First-principles data

crystal & symmetry & case & experiment & theory & remark & result \\
\hline
SnSi5 & Imm2 & - & - & MACE-MPA-0 (machine-learned potential) & - & isotropic shear modulus μ (Hill approximation) 39.10 GPa; polycrystalline Young's modulus (Hill) 100.9 GPa; Poisson's ratio (Hill) 0.290; estimated Vickers hardness (empirical correlation) 5.904 GPa; polycrystalline longitudinal sound velocity 6.481 km/s; aggregate shear-wave velocity VS 3.523 km/s \\
ThZn2 & P6/mmm & +2.4% shear strain between [1-100] and [11-20] & - & r2SCAN meta-GGA & - & density of states N(E) averaged over approximately EF ± 0.2 eV 1.047 states/eV per atom; energy relative to the unstrained structure 2.080 meV atom⁻¹; shear stress τ 1.275 GPa \\
monoclinic B12GeC2 & Cm & +1.2% [001] uniaxial strain & - & GGA-PBEsol & doubtful & average electron effective mass 0.42 m₀ \\
Sc2GaN3 & I4/mmm & - & - & GGA-PBEsol & - & isotropic shear modulus μ (Hill approximation) 144.6 GPa; polycrystalline Young's modulus (Hill) 352.8 GPa; elastic constant C11 418.0 GPa; elastic constant C12 69.51 GPa; elastic constant C13 137.3 GPa \\
orthorhombic Sr2ZrNbO6 & Pmm2 & - & - & MACE-MPA-0 (machine-learned potential) & - & mean atomic volume 14.2 Å3/atom \\
SiO2 & C2221 & - & a = 5.034, b = 8.755, c = 8.212 Å (diffraction, on the paper's own axes), density 2.26 g/cm³ (α-tridymite, natural mineral) & r2SCAN meta-GGA & - & unit-cell edge length a 4.942 Å; cell parameter along the b axis 8.844 Å; c 8.206 Å; D_calc 2.225 g/cm^3; average nearest-neighbor distance 1.607 Å; shortest Si nearest-neighbor distance 1.602 Å \\
InGaAl3N5 & R3m & +2% biaxial strain in the (0001) plane & - & GGA-PBE & - & mean atomic volume 12.3 Å3/atom \\
monoclinic Nb3Si3C5 & Cm & - & - & PET-OMat-S (machine-learned potential) & - & isotropic shear modulus μ (Hill approximation) 126.7 GPa; polycrystalline Young's modulus (Hill) 316.4 GPa \\
trigonal In5AlP6 & P3m1 & - & - & GGA-PBE & doubtful & ΔHf -0.28 eV atom⁻¹ \\
monoclinic IrPt2NiSi4 & Pm & +3% isotropic strain within the (100) plane & - & DFT-LDA & - & mean atomic volume 14.2 Å3/atom \\
orthorhombic SrPbHf2O6 & Pmm2 & keeping the BaPbHf2O6 lattice & - & PBE0@PBE & - & calculated band gap 5.50 eV \\
cubic Cd2AgAl & F-43m & - & - & GGA-PBE & - & ΔHf 0.13 eV atom⁻¹ \\
SnHfO4 & Cmmm & - & - & PET-OMat-S (machine-learned potential) & - & isotropic shear modulus μ (Hill approximation) 78.78 GPa; polycrystalline Young's modulus (Hill) 207.5 GPa \\
SnGeSi10 & Cm & - & - & PET-OMat-S (machine-learned potential) & - & mean atomic volume 21.7 Å3/atom \\
monoclinic ordered Ga0.75Al0.25P0.75As0.25 & Cm & +1.5% isotropic strain within the (001) plane & - & GGA-PBE & - & unit-cell edge length a 13.24 Å; cell parameter along the b axis 3.994 Å; c 6.758 Å; D_calc 3.821 g/cm^3; average nearest-neighbor distance 2.406 Å; shortest center-to-vertex distance in the P coordination polyhedron 2.377 Å \\
hexagonal PdPt5 & P-6m2 & - & - & AM05 & - & mean atomic volume 14.9 Å3/atom \\
rhombohedral Mo3TiN4 & R-3m & keeping the Zr3TiN4 lattice & - & LAK & - & density of states N(E) averaged over approximately EF ± 0.2 eV 0.730 states/eV per atom \\
tetragonal ZnCdGeO3 & P4mm & - & - & rev-vdW-DF2 & - & density of states N(E) averaged over approximately EF ± 0.4 eV 0.189 states/eV per atom \\
tetragonal Pb3Zr2O7 & I4/mmm & - & - & SCAN & doubtful: it includes the strain energy of another functional's geometry & ΔHf -2.43 eV atom⁻¹ \\
monoclinic ordered Mg0.5Zn0.5O & Cm & +2% isotropic strain within the (010) plane & - & GGA-PBEsol & - & average electron effective mass 0.26 m₀ \\
simple cubic antimony & - & - & volume 31.55 Å³/atom (diffraction) & LDA+SOC & - & mean atomic volume 28.4 Å3/atom \\
anatase-type stannic oxide & - & - & SnO2 (P42/mnm): volume 11.92 Å³/atom (diffraction) & SCAN & - & mean atomic volume 13.6 Å3/atom \\
orthorhombic CaPbTi2O6 & Pmm2 & - & - & GGA-PBEsol & doubtful & c 4.468 Å \\
Ag2CuSb & Pmm2 & - & - & SevenNet-l3i5 (machine-learned potential) & - & compression modulus 74 GPa \\